Calculated properties

Calculations on HfTi₅N₆ (space group C2/m) with r²SCAN yield a magnetic moment of 0.0 Bohr magnetons per atom.
Calculations on Ba₃FeSbO₇ (space group Cmcm) (transition: Néel) with HSE06 fit to orders yield a molecular-field Néel point (HSE06 fit to ordered spin states) of 62 K, a HSE06 Weiss constant from a fit to ordered spin states of -117 K, a magnon bandwidth from HSE06 energy mapping of 10 meV and a spin-wave velocity (HSE06, total-energy mapping) of 5.9 km s⁻¹.
With r²SCAN, we obtain for Mn₃Ga₂O₈ (space group C2/m) a ρ of 4.88 g cm⁻³, an energy above the convex hull of competing phases of 19 meV/atom and a cohesive energy E_c of 4.98 eV atom⁻¹.
Calculations on the NaInS₂(101̄7) surface (space group R3̄m) with r²SCAN yield a γ_surf of 0.4 J/m².
Calculations on AgSbTe (space group Pnma) with r2SCAN+rVV10 yield a ρ of 6.06 g cm⁻³, an energy above the convex hull of competing phases of 64 meV/atom and a cohesive energy E_c of 2.84 eV atom⁻¹.
With G0W0 with the Bethe-Salpeter equation (from r2SCAN), we obtain for MgB2O4 (space group I-4) a lowest direct exciton energy (G0W0+BSE) of 9.81 eV and a computed exciton binding energy E_b accounted for in the optical band gap of 0.66 eV.
Calculations on CaB₄ (space group P4/mbm) with r²SCAN yield an atomic volume of 10 A^3/atom.
Calculations on the (201) surface of ErPtSi (space group Pnma) with r²SCAN yield a γ_surf of 1.6 J/m².
With r2SCAN+rVV10, we obtain for AgMgGaSe3 (space group C2221) an atomic volume of 25 A^3/atom.
Calculations on Co₄Ga₃Ge (space group R3) with r²SCAN yield a ρ of 8.82 g cm⁻³, an energy above the convex hull of competing phases of 50 meV/atom, a cohesive energy E_c of 4.03 eV atom⁻¹ and a density of states at the Fermi level of 0.77 per eV per atom.
Calculations on Ba3Zn8 (space group Immm) with r²SCAN yield a magnetic moment of 0.0 Bohr magnetons per atom.
Calculations on Ag₄HgGe₂S₇ (space group Cc) with r²SCAN yield an atomic volume of 23 A^3/atom. Experimentally, it has a volume of 22.32 Å³/atom (diffraction).
With r²SCAN, we obtain for La₃Ni₂Cu₃ (space group Cmcm) an E_f of -0.2 eV atom⁻¹.
Calculations on Li₄InF₇ (space group P1̄) with r²SCAN yield a ρ of 3.23 g cm⁻³, an energy above the convex hull of competing phases of 98 meV/atom and a cohesive energy E_c of 4.20 eV atom⁻¹.
Calculations on the (11-1) surface of CsK2AlO3 (space group C2/m) with r²SCAN yield a γ_surf of 0.3 J/m².
With r²SCAN, we obtain for chalcopyrite AgInTe₂ an E_f of -0.4 eV atom⁻¹. In experiments on AgInTe2 (I-42d), the formation enthalpy is -123 kJ/mol.
Calculations on Ti₂N₂F (space group I4/mmm) with r2SCAN with the coupling to phonons yield a γ (r2SCAN) of 7.20 mJ/(mol K²).
Calculations on CuNi3O6 (space group Cmmm) with r²SCAN yield a ρ of 6.13 g cm⁻³, an energy above the convex hull of competing phases of 37 meV/atom, a cohesive energy E_c of 4.42 eV atom⁻¹ and a density of states at the Fermi level of 0.16 per eV per atom.
With AFQMC on cohesion (against r2SCAN), we obtain for SrCu₂S₂ (space group P3̄m1) an AFQMC correction to the cohesive energy of -0.13 eV atom⁻¹.
Calculations on NaMgAs (space group P4/nmm) with r²SCAN yield a magnetic moment of 0.0 Bohr magnetons per atom.
Calculations on CuP₂ (space group P2₁/c) with r²SCAN yield a shear modulus G of 59 GPa and a Young's modulus E of 147 GPa.
Calculations on ZrP₂Se₆ (space group R3) with HSE06 yield a computed minimum direct energy gap of 2.31 eV and a computed electronic band gap E_g with SOC included of 2.21 eV.
Calculations on Mn₄CoNi₃Ge₄ (space group Pm) with r²SCAN yield an incompressibility of 117 GPa.
With HSE06, we obtain for NaSrBr₃ (space group R3̄) a computed E_g of 5.6 eV.
With diffusion Monte Carlo on cohesion (with LDA's fixed nodes), we obtain for Ba₈P₅H (space group I4̄) a diffusion Monte Carlo cohesive energy of 3.61 eV atom⁻¹.
Calculations on Ba₉Y₂Si₆O₂₄ (space group R3̄) with diffusion Monte Carlo on cohesion (with LDA's fixed nodes) yield a diffusion Monte Carlo cohesive energy of 6.33 eV atom⁻¹.
Calculations on Mn₇AuN₂ (space group P4/mmm) with r²SCAN yield a ρ of 7.91 g cm⁻³, an energy above the convex hull of competing phases of -8 meV/atom, a cohesive energy E_c of 3.97 eV atom⁻¹ and a density of states at the Fermi level of 0.28 per eV per atom.
With r²SCAN, we obtain for the Cu₂InAlSe₃S(11̄0) surface (space group P1) a γ_surf of 0.5 J/m².
With r²SCAN, we obtain for cubic perovskite LiBaH₃ a ρ of 3.82 g cm⁻³, an energy above the convex hull of competing phases of -58 meV/atom and a cohesive energy E_c of 2.75 eV atom⁻¹. As measured, it has a density of 3.756 g/cm³ (perovskite, X-ray powder diffraction).
Calculations on ScHf₄NbSi₄ (space group P4/m) with r²SCAN yield a ρ of 9.04 g cm⁻³, an energy above the convex hull of competing phases of 30 meV/atom, a cohesive energy E_c of 6.28 eV atom⁻¹ and a density of states at the Fermi level of 0.62 per eV per atom.
Calculations on Ti₃WC₄ (space group R3̄m) with the RPA on formation and cohesion (on r2SCAN's orbitals) (remark: from hcp Ti) yield an ACFDT-RPA formation energy of -0.717 eV atom⁻¹.
Calculations on K2NiF4-type Ba₂SnO₄ with r²SCAN yield a magnetic moment of 0.0 Bohr magnetons per atom.